crystal	space group	case	theory	remark	calculated energy gap [eV]	lab value
PtSe2	-	sheet, -2.4% uniaxial strain in its plane, at right angles to a shortest lattice vector	GLLB-SC	-	1.74	-
Ge3Sb2Se3Te3	C2/m	-	hybrid DFT (HSE06)	-	0.00	-
AlH3	R-3c	at 1.5 GPa	HSE06@PBE	-	3.60	AlH3 (R-3c) at ambient pressure: optical gap = 3.72 eV (powder, UV-vis diffuse reflectance absorption edge)
Cd3MgS2Se2	Cm	(001)-plane biaxial strain: -2%	HSE06@PBE	-	1.90	-
PtNa2	P6_3/mmc	(10-10)-plane biaxial strain: +1%	hybrid DFT (HSE06)	doubtful: the step to a band edge, which was taken from another method's bands, may not hold here	0.00	-
LuGaPb	Imma	-	revPBE+D3(BJ)	-	0.00	-
BiVS4	P-6m2	+2.4% uniaxial strain along [1-100]	DFT (PBE)	-	0.00	-
InGaO3	R-3	+0.8% biaxial strain in the (0001) plane	HSE06@PBE	-	3.17	unstrained InGaO3 (β-Ga2O3 type, C2/m): band gap = 3.3 eV (approximate)
Pb2Ge3C5	C2	-	HSE06@PBE	-	1.72	-
Sn4S5Se3	Cm	Cm order with 50% unlike pairs	PBE+D3(BJ)	-	0.84	SnS1.25Se0.75 (alloy, P-3m1): optical gap = 1.71 eV (300 K, piezoreflectance)
BiTi	P6_3/mmc	-	DFT (r2SCAN)	-	0.00	-
3R-molybdenum(IV) selenide	-	-	r2SCAN0	-	1.97	MoSe2 (3-layer polytype, R3m): optical gap = 1.51 eV (nanostructure, 2 layers, photoluminescence)
V4Ti4CN7	Amm2	-	DFT (PBEsol)	-	0.00	-
Mn3LiKO6	C2	-	DFT (r2SCAN)	doubtful: the run may have ended in a false, metastable or unconverged electronic or spin state	0.33	-
zinc-blende indium(III) antimonide	-	-1.6% [111] uniaxial strain	DFT (r2SCAN)	doubtful: the gap is so narrow that the bands may be crossed or inverted	0.10	unstrained InSb (ZnS type, F-43m): band gap = 0.17 eV (298 K)
rock-salt caesium iodide	-	(001)-plane biaxial strain: -3%	GW (G0W0@PBE)	-	6.01	unstrained CsI (phase not stated): band gap = 6.2 eV (Tl-activated, approximate)
ScInO3	P63/mmc	+3% biaxial strain in the (10-10) plane	HSE03	-	3.54	-
Ru2Pt	I4/mmm	-	DFT (PBEsol)	-	0.00	-
Sb2In2Se3Te3	Pm	-	r2SCAN+D3(BJ)	-	0.00	-
ZnCdCa2S4	P4/mmm	-	LDA (VWN)	-	0.00	-
4H-SiC	P63mc	-	GLLB-SC	-	3.64	band gap = 3.26 eV (4H polytype)
ReCrCa2O6	Fm-3m	-	LDA (VWN)	doubtful	0.00	-
MoWS4	P-6m2	+1.5% (0001) biaxial strain, out-of-plane dimension fixed	r2SCAN+rVV10	-	0.70	unstrained MoWS4 (alloy, P63/mmc): band gap = 1.4 eV (photoluminescence at ambient conditions)
VNi2Sb	Fm-3m	cell parameters taken from Ni2MnSb	AM05	-	0.00	-